Computed values

formula & symmetry & case & lab value & method & remark & result \\
\hline
marcasite-type OsSb₂ & - & - & formation enthalpy = -22.2 kJ/mol (powder, high-temperature direct synthesis calorimetry) & DFT (r2SCAN) & - & formation energy from the elements -0.08 eV/atom \\
ZrGeSi₂N₄O₂ & P1 & - & - & SevenNet-0 (machine-learned potential) & - & average volume per atom 14.0 Å^3/atom \\
CdTe (cadmium telluride) & I4̄m2 & +0.75% biaxial strain in the (001) plane & unstrained CdTe (cubic, F-43m): band gap = 1.45 eV & HSE06@PBE & - & theoretical widest gap in the density of states around EF 1.454 eV; theoretical gap between the highest occupied and lowest unoccupied levels 1.454 eV \\
In₂SeS & R3m & - & - & r2SCAN+D3(BJ) & - & hole effective mass mh* harmonically averaged over directions 0.247 mₑ \\
Ta₃Zr₂NbN₃ (tantalum zirconium niobium nitride) & Cm & - & - & DFT (PBEsol) & - & formation energy from the elements -1.21 eV/atom \\
Cd₆Te₃SSe₂ & Cm & - & - & DFT (r2SCAN) & - & me* 0.10 mₑ \\
vacancy-ordered double perovskite Cs2PtCl6 & Fm-3m & - & optical gap = 2.16 eV (powder) & r2SCAN+SOC & - & theoretical VBM–CBM gap 2.12 eV \\
BP & P6₃/mmc & 2D form, 2-layer & - & DFT-LDA & doubtful: the gap is so narrow that the bands may be inverted & me* 0.05 mₑ \\
Nb₂W₃Mo₂ intermetallic & C2/m & (001)-oriented surface, 14.0 Å thick film & - & DFT (PBEsol) & - & work function Φ 4.10 eV \\
LiI (lithium iodide) & Fm3̄m & - & volume = 27.00 Å³/atom (diffraction) & DFT (PBEsol) & - & average volume per atom 25.9 Å^3/atom \\
TiSi & - & (100) film, about 11 Å thick, with Hf for the outermost Ti & - & DFT (PBEsol) & doubtful & DOS within ~0.2 eV of EF 0.569 states/eV per atom \\
Co2Pd & P-3m1 & Ni substituting for Co, 1 in 18 & - & DFT-LDA & - & substitutional energy -0.05 eV \\
rhombohedral Bi2Te3 & R-3m & sheet, 1 layer & Bi2Te3 (R-3m): electron affinity = 5.2 eV & rev-vdW-DF2 & - & CBM depth below vacuum 4.61 eV \\
TiTa₃Mo₄ intermetallic & Cmm2 & - & - & WC & - & DOS within ~0.4 eV of EF 0.866 states/eV per atom \\
Hf₂NbN₃ (hafnium niobium nitride) & Immm & (001)-oriented surface, 14.2 Å thick film & - & DFT (PBEsol) & - & DOS within ~0.2 eV of EF 0.445 states/eV per atom \\
ZnBi2Te4 & R-3m & sheet, 2 layers & - & rev-vdW-DF2 & - & me* 0.25 mₑ \\
NiPt intermetallic & P6̄m2 & (112̄0)-oriented surface, 6.7 Å thick film & - & vdW-DF-cx & - & DOS within ~0.2 eV of EF 1.700 states/eV per atom; degree of spin polarisation around EF -48.44 %; maximum atom-resolved spin moment 0.802 Bohr magnetons \\
HfNi₃ intermetallic & R3̄m & (0001)-oriented surface, 12.7 Å thick film & - & DFT (PBEsol) & - & surface energy σ 2.41 J m-2 \\
NbSi2 & P3112 & V substituting for Nb, 1 in 9 & - & DFT (PBE) & - & lattice constant a 4.791 Å; c 6.588 Å; average distance from the dopant site to its 10 nearest neighbors 2.663 Å; lattice volume change on a per-atom basis -1.325 % \\
Sb₈SeSTe₁₀ & P1̄ & - & - & PET-OMAD-S+D3(BJ) (machine-learned potential) & - & formation energy from the elements -0.15 eV/atom \\
(112̄0) ZnGeN₂ surface & R3m & 9.7 Å thick film & - & BLYP & - & E_vac − E_VBM 5.07 eV \\
In3GaBi4 & I-42m & (001) surface, 14.7 Å film & - & r2SCAN+D3(BJ) & - & work function Φ 4.40 eV \\
(112̄0) PbSnSeTe surface & R3m & 4.5 Å thick film & - & DFT (PBE) & - & E_vac − E_VBM 4.68 eV \\
baddeleyite-type TiO2 & P21/c & (001) surface, 4.9 Å film & - & DFT (PBEsol) & - & average nearest-neighbour interatomic distance 1.815 Å; slab thickness between the outermost nuclei 4.187 Å; shortest nearest-neighbor distance 1.789 Å \\
(110) zinc-blende AlN surface & - & 9.3 Å thick film & AlN (F-43m): smallest direct gap = 5.93 eV (film, spectroscopic ellipsometry) & hybrid DFT (HSE06) & - & theoretical minimum direct energy gap 4.166 eV \\
(001) NaO₃Cl surface & P2₁/m & 6.2 Å thick film & - & revTPSS & doubtful: it includes the strain energy of another functional's geometry & surface energy σ 0.06 J m-2 \\
Pt₃TeSSe₄ & Cm & neutral Te on the Pt site (Te_Pt) (next to 2 S and 4 Se), 27-atom supercell, elemental reference states & - & DFT-LDA & doubtful: it includes the strain energy of another functional's geometry & E_f 1.15 eV \\
BiSbTeSe₂ & R3m & - & - & PBE+D3(BJ) & - & formation energy from the elements -0.30 eV/atom \\
vacancy-ordered double perovskite Cs₂PtI₆ & - & neutral Pt vacancy (V_Pt), 36 atoms/cell & undoped Cs2PtI6 (Fm-3m): band gap = 1.3 eV (powder, experimental gap) & DFT (PBEsol) & - & theoretical widest gap in the density of states around EF 0.411 eV; theoretical gap between the highest occupied and lowest unoccupied levels 0.000 eV \\
Bi₃SbTe₆ & Cm & 2D form, 2-layer & - & PBE+D3(BJ) & - & average nearest-neighbour interatomic distance 3.061 Å; height difference Δz between the highest and lowest atoms 17.64 Å; mean layer spacing 10.11 Å \\
rock-salt ZnO & Fm-3m & (001) surface, 10.7 Å film & bulk ZnO (P63mc): band gap = 3.35 eV (300 K) & HSE06@PBE & - & theoretical minimum direct energy gap 3.790 eV \\
Pt₂SSe₃ & P3m1 & substitutional Cl impurity at the S site (Cl_S), 1/4 substitution & - & DFT-LDA & - & DOS within ~0.4 eV of EF 0.311 states/eV per atom \\